At the HISS level, ordered SnSe0.75Te0.25 [R-3m] shows an atomic volume of 28.2 Å3/atom.
At the PET-OMAD-S (machine-learned potential) level, Ca4Sn2Se5S [C2] shows a K_0 of 52 GPa.
At the DFT-HSE06 level, MgCdAg2Sc2Te6 [P1] shows a theoretical band-gap energy of 2.12 eV.
According to DFT-HSE06, Mo2AsP [Pmn21] has a theoretical band-gap energy of 0.00 eV.
According to DFT-HSE06, Ca3AgIn2 [P4/mmm] has a softest optical mode frequency at q = 0 (negative if unstable) of 57.36 1/cm.
At the DFT-HSE06 level, W2Mo3N5 [P-6m2] shows a mean density of states in a window of roughly ±0.2 eV centred on E_F of 0.460 states/eV per atom.
At the DFT-r2SCAN level, SmOsGe3 [I4mm] shows an atomic volume of 19.8 Å3/atom.
At the PBEsol+SOC level, CaRu3SnGe [P-6m2] shows a mean density of states in a window of roughly ±0.2 eV centred on E_F of 1.218 states/eV per atom, a maximum local spin moment of 0.276 μ_B and a largest absolute orbital contribution to an atom's magnetic moment of 0.030 μ_B.
At the SevenNet-0 (machine-learned potential) level, Ba2V2Se2OF2 [I4/mmm] (uniaxial [100] strain of -0.75%) (remark: not the ground state; without LO-TO splitting) shows a highest phonon wavenumber at q = 0 (without LO–TO splitting) of 232 1/cm.
According to DFT-r2SCAN, Ag2CdZrS4 [I-42m] (under biaxial strain of -1% in the (100) plane) has a strain-induced change in total energy of 0.546 meV/atom and a mean in-plane stress (negative in compression) of -0.360 GPa.
At the DFT-r2SCAN level, Zr3SiSe [Cmcm] (+1.6% biaxial strain in the (001) plane) shows a unit-cell edge length a of 3.727 Å, a cell length b of 12.64 Å, a c lattice constant of 8.982 Å, a ρ of 5.975 g cm⁻³, a ⟨d_NN⟩ of 2.654 Å and a minimum first-shell coordination distance d_min of Zr of 2.531 Å.
According to DFT-PBEsol, TaPdGe [P6_3mc] has an atomic volume of 15.6 Å3/atom.
At the r2SCAN+D3(BJ) level, MgHgZn2S4 [I-42m] shows a static dielectric constant κ of 9.6.
According to MS-PBEl, MgZrN2 [I4_1/amd] (under biaxial strain of -3% in the (001) plane) has a strain-induced change in total energy of 30.80 meV/atom and a mean in-plane stress (negative in compression) of -14.57 GPa.
According to DFT-PBEsol, K3Sc3TeSe5 [Cm] has a polycrystalline longitudinal sound velocity of 4.299 km/s, a polycrystalline transverse sound velocity of 2.511 km/s and a Debye temperature from elastic constants of 278.9 K.
According to DFT-r2SCAN, Ru2Si [P-62m] has a softest optical mode frequency at q = 0 (negative if unstable) of 88.30 1/cm.
According to DFT-HSE06, HfNbNi [Ima2] (remark: doubtful: it includes the strain energy of another functional's geometry) has an E_form of -0.19 eV per atom.
According to r2SCAN+rVV10+SOC, Cs4K2Rb2Se3S [Fmm2] (remark: doubtful: it includes the strain energy of another functional's geometry) has an energy of mixing ΔE_mix (reference states: Cs2KRbS2 and Cs2KRbSe2, both in space group P-4m2) of 1.514 meV/atom.
At the TM level, AuCu4Ag [F-43m] shows an E_form of 0.03 eV per atom.
According to DFT-PBEsol, InGaSc4N6 [Cm] has a softest optical mode frequency at q = 0 (negative if unstable) of 24.93 1/cm, an orientationally averaged electronic relative permittivity ε_r,∞ of 7.349 and a direction-averaged n(0) of 2.711.
According to rVV10, TiAs2O6H2 [P-3] has a softest optical mode frequency at q = 0 (negative if unstable) of 100.7 1/cm.
According to r2SCAN+D3(BJ)-ATM, Ba2CaF6 [Immm] (remark: doubtful) has a hole effective mass (harmonic mean over directions) of 4.488 mₑ.
At the PET-OMat-S (machine-learned potential) level, ScAgCr2O8 [I-4m2] shows a stiffness matrix element C44 of 21.88 GPa, a ν_H of 0.372, a polycrystalline longitudinal sound velocity of 5.646 km/s, a polycrystalline transverse sound velocity of 2.552 km/s and a Debye temperature from elastic constants of 366.4 K.
According to DFT-PBEsol, Y2S3 [C2/c] has an atomic volume of 24.9 Å3/atom. When Y2S3 (P21/m) is measured, the volume is 23.57 Å³/atom (293 K, diffraction).
At the DFT-HSE06 level, ZrNbMoIr [F-43m] shows a mean density of states in a window of roughly ±0.2 eV centred on E_F of 0.284 states/eV per atom, an average electron speed at the Fermi level of 4.174 10⁵ m/s, a Voigt–Reuss–Hill shear modulus of 111.7 GPa, a Hill-averaged Young's modulus of 288.4 GPa, a stiffness matrix element C11 of 445.0 GPa and a stiffness matrix element C12 of 122.8 GPa.
According to PET-OMat-S (machine-learned potential), V4GaSiC2 [P-6m2] has a stiffness matrix element C44 of 157.8 GPa, a ν_H of 0.215, a polycrystalline longitudinal sound velocity of 7.728 km/s, a polycrystalline transverse sound velocity of 4.655 km/s and a Debye temperature from elastic constants of 675.7 K.
At the r2SCAN+D3(BJ) level, Hf3SSe2Te3 [P3m1] (under biaxial strain of -1.5% in the (0001) plane) (remark: doubtful) shows a strain-induced change in total energy of 4.035 meV/atom.
At the DFT-PBEsol level, Au2AgIn2Sn [P-4m2] shows a softest optical mode frequency at q = 0 (negative if unstable) of 39.09 1/cm.
According to SevenNet-0 (machine-learned potential), BeHg3Te4 [P3m1] has an E_form of -0.18 eV per atom.
At the DFT-r2SCAN level, ordered Mg0.75Hg0.25S [Cmmm] shows an atomic volume of 18.7 Å3/atom.
According to DFT-r2SCAN, SrNi2Sb2 [P-3m1] has an atomic volume of 23.5 Å3/atom.
At the rVV10 level, Ti2PdTe3Se3 [R3] shows an atomic volume of 25.5 Å3/atom.